Crystal; Symmetry; System; Theory; Volume [Å³/atom]; observed
In2GaP3; Imm2; -; PET-OMat-S (machine-learned potential); 24.5; -
Mg2TiGeO6; R3; +2.4% biaxial strain parallel to (0001); rigid-ion Morse (force field); 10.6; -
TiTaO4; Pmn2_1; -1% biaxial strain parallel to (100); PET-OMat-S (machine-learned potential); 11.3; -
3R-CaSi2; R-3m; -; PET-OMat-S (machine-learned potential); 22.6; CaSi2 (P-3m1): volume = 22.25 Å³/atom (diffraction)